Measurements on Co3 Ta1 (Pm-3m) find a volume of 12.36 Å³/atom (diffraction). According to EAM (force field), Co3 Ta1 (space group I4/mmm) has a volume of 12.4 Å³ per atom. At the PBEsol level, a 2D slab of O8 P2 W1 (space group P-3m1) (2 layers) shows an electron affinity of 8.08 eV. According to r2SCAN, the (001) facet of molybdenum boron carbide (Mo2BC) (space group Cmcm) (9.1 Å film) has a surface energy of 3.08 J/m². At the PBEsol level, the (11-20) facet of Al3 Co1 Rh1 Ru1 (space group P3m1) (8.3 Å film) shows a work function of 4.85 eV.